| formula | symmetry | case | functional | result | lab value |
|---|---|---|---|---|---|
| In3Ga4P6As | R3m | +3% biaxial strain in the (0001) plane | HSE06 | unit-cell parameter a 4.137 Å; lattice parameter c 68.18 Å; calculated density 4.358 g/cm^3; mean nearest-neighbour (NN) spacing 2.437 Å; minimum first-shell coordination distance d_min of As 2.514 Å; maximum first-shell bond length around arsenic 2.641 Å | - |
| Ag1 Eu1 F1 Se1 | P4/nmm | +3% uniaxial strain along [110] | PBEsol | unit-cell parameter a 4.114 Å; lattice parameter c 8.965 Å; calculated density 7.834 g/cm^3; mean nearest-neighbour (NN) spacing 2.621 Å; minimum first-shell coordination distance d_min of Se 2.754 Å; maximum first-shell bond length around selenium 2.754 Å | unstrained Ag1 Eu1 F1 Se1 (P4/nmm): a = 4.154 Å (powder, Rietveld refinement) |
| CsKCd2As2 | P-3m1 | - | HSE06 | unit-cell parameter a 4.563 Å; lattice parameter c 10.94 Å; calculated density 4.603 g/cm^3; mean nearest-neighbour (NN) spacing 3.017 Å | - |
| As6 Ga5 In3 P2 | R3m | at 1 GPa | r2SCAN | unit-cell parameter a 4.063 Å; lattice parameter c 80.11 Å; calculated density 5.238 g/cm^3; mean nearest-neighbour (NN) spacing 2.460 Å; minimum first-shell coordination distance d_min of P 2.359 Å; maximum first-shell bond length around phosphorus 2.543 Å | - |
| In2Te5(I) | - | - | r2SCAN+D3(BJ) | unit-cell parameter a 4.345 Å; b-axis length 16.64 Å; lattice parameter c 13.65 Å; calculated density 5.839 g/cm^3; mean nearest-neighbour (NN) spacing 2.793 Å; lattice angle β of the conventional cell 91.31 ° | a = 4.39, b = 16.39, c = 13.52 Å (on the paper's own axes) |
| Ge2 Rh2 Sc1 | I4/mmm | - | r2SCAN | unit-cell parameter a 4.037 Å; lattice parameter c 10.16 Å; calculated density 7.941 g/cm^3; mean nearest-neighbour (NN) spacing 2.554 Å; average nearest-neighbor distance around Sc (CN = 16) 3.173 Å | - |
| Ag2 O3 | Fdd2 | - | r2SCAN | unit-cell parameter a 10.49 Å; b-axis length 12.90 Å; lattice parameter c 3.696 Å; calculated density 7.002 g/cm^3; mean nearest-neighbour (NN) spacing 1.982 Å; average nearest-neighbor distance around O (CN = 2) 2.003 Å | a = 10.49, b = 12.869, c = 3.664 Å (diffraction, on the paper's own axes), density 7.084 g/cm³ |
| O1-NiO2 | P-3m1 | +1.6% uniaxial strain along [1-100] | HSE06+D3 | unit-cell parameter a 2.791 Å; calculated density 4.938 g/cm^3; mean nearest-neighbour (NN) spacing 1.848 Å; minimum first-shell coordination distance d_min of Ni 1.848 Å; maximum first-shell bond length around nickel 1.858 Å; average lateral strain -0.449 % | - |
| F2 H1 Na3 | Immm | - | r2SCAN | unit-cell parameter a 3.291 Å; b-axis length 4.642 Å; lattice parameter c 9.869 Å; calculated density 2.379 g/cm^3; mean nearest-neighbour (NN) spacing 2.305 Å | - |
| Hf1 O4 Si1 | I41/amd | +2% biaxial strain in the (110) plane | HSE06 | unit-cell parameter a 6.583 Å; lattice parameter c 6.079 Å; calculated density 6.829 g/cm^3; mean nearest-neighbour (NN) spacing 1.713 Å; minimum first-shell coordination distance d_min of O 1.631 Å; maximum first-shell bond length around oxygen 1.631 Å | unstrained Hf1 O4 Si1 (hafnon (zircon type), I41/amd): a = 6.572, c = 5.963 Å (synthetic); unstrained Hf1 O4 Si1 (zircon type (hafnon), I41/amd): density 6.95 g/cm³ (synthetic) |
| Al1 In3 N5 Sc1 | R3m | +3% uniaxial strain along [1-100] | HSE06 | unit-cell parameter a 3.489 Å; lattice parameter c 41.86 Å; calculated density 5.611 g/cm^3; mean nearest-neighbour (NN) spacing 2.063 Å; minimum first-shell coordination distance d_min of Al 1.875 Å; maximum first-shell bond length around aluminum 2.113 Å | - |
| Ag1 Li1 Rh4 | Pmmm | - | r2SCAN | unit-cell parameter a 2.722 Å; b-axis length 3.798 Å; lattice parameter c 8.128 Å; calculated density 10.40 g/cm^3; mean nearest-neighbour (NN) spacing 2.529 Å; minimum first-shell coordination distance d_min of Li 2.453 Å | - |
| C2 N3 Nb4 V1 | P-6m2 | - | r2SCAN | unit-cell parameter a 2.960 Å; lattice parameter c 14.08 Å; calculated density 7.596 g/cm^3; mean nearest-neighbour (NN) spacing 2.194 Å | - |
| Ag2 Au1 Rb1 S2 | C2/m | -1.6% biaxial strain in the (010) plane | r2SCAN | unit-cell parameter a 10.21 Å; b-axis length 5.856 Å; lattice parameter c 5.588 Å; calculated density 5.591 g/cm^3; mean nearest-neighbour (NN) spacing 2.562 Å; minimum first-shell coordination distance d_min of Rb 3.566 Å | - |
| Ba1 Ga1 In1 Pd1 | R3m | - | r2SCAN | unit-cell parameter a 4.513 Å; lattice parameter c 18.36 Å; calculated density 6.589 g/cm^3; mean nearest-neighbour (NN) spacing 2.891 Å | - |
| C1 Cd1 N2 | R-3m | - | r2SCAN | unit-cell parameter a 3.547 Å; lattice parameter c 14.55 Å; calculated density 4.790 g/cm^3; mean nearest-neighbour (NN) spacing 1.514 Å; minimum first-shell coordination distance d_min of C 1.228 Å; maximum first-shell bond length around carbon 1.228 Å | a = 3.532, c = 14.555 Å (diffraction) |
| thortveitite-type In2Ge2O7 | - | +1.5% biaxial strain in the (001) plane | r2SCAN | unit-cell parameter a 6.802 Å; b-axis length 8.956 Å; lattice parameter c 4.881 Å; calculated density 5.587 g/cm^3; mean nearest-neighbour (NN) spacing 1.818 Å; minimum first-shell coordination distance d_min of In 2.138 Å | In2Ge2O7 (C2/m): a = 6.647, b = 8.773, c = 4.918 Å (300 K, X-ray diffraction, on the paper's own axes) |
| As1 Cu2 P1 Pt2 S4 | Cm | at 12 GPa | r2SCAN | unit-cell parameter a 15.32 Å; b-axis length 3.627 Å; lattice parameter c 5.666 Å; calculated density 7.928 g/cm^3; mean nearest-neighbour (NN) spacing 2.197 Å; minimum first-shell coordination distance d_min of Cu 2.164 Å | - |
| Ca2 P1 | R-3m | - | r2SCAN+D3(BJ) | unit-cell parameter a 4.189 Å; lattice parameter c 20.23 Å; calculated density 1.800 g/cm^3; mean nearest-neighbour (NN) spacing 2.819 Å; average nearest-neighbor distance around Ca (CN = 3) 2.819 Å | - |
| Al3 Ga1 In1 P5 | Imm2 | - | r2SCAN | unit-cell parameter a 3.927 Å; b-axis length 3.927 Å; lattice parameter c 27.81 Å; calculated density 3.255 g/cm^3; mean nearest-neighbour (NN) spacing 2.390 Å | - |
| Ni1 Sn4 | I4/mmm | +1.2% biaxial strain in the (001) plane | r2SCAN | unit-cell parameter a 4.438 Å; lattice parameter c 12.23 Å; calculated density 7.355 g/cm^3; mean nearest-neighbour (NN) spacing 2.714 Å; minimum first-shell coordination distance d_min of Sn 2.714 Å; maximum first-shell bond length around tin 3.138 Å | - |
| Cu2 In2 Mg1 S5 | Cm | +3% biaxial strain in the (010) plane | r2SCAN | unit-cell parameter a 21.11 Å; b-axis length 3.868 Å; lattice parameter c 5.676 Å; calculated density 4.026 g/cm^3; mean nearest-neighbour (NN) spacing 2.387 Å; minimum first-shell coordination distance d_min of In 2.478 Å | - |
| F2 Mg1 | Pa-3 | at 2 GPa | r2SCAN | unit-cell parameter a 4.892 Å; calculated density 3.536 g/cm^3; mean nearest-neighbour (NN) spacing 1.998 Å; minimum first-shell coordination distance d_min of Mg 1.998 Å; maximum first-shell bond length around magnesium 1.998 Å; (V − V_0)/V_0 -1.592 % | F2 Mg1 (P42/mnm) at ambient pressure: density 3.18 g/cm³ (Irtran-1) |
| Ag2 Cd1 Se3 Si1 Te1 | Cm | -3% biaxial strain in the (100) plane | HSE06 | unit-cell parameter a 8.571 Å; b-axis length 8.094 Å; lattice parameter c 7.207 Å; calculated density 5.669 g/cm^3; mean nearest-neighbour (NN) spacing 2.438 Å; minimum first-shell coordination distance d_min of Ag 2.604 Å | - |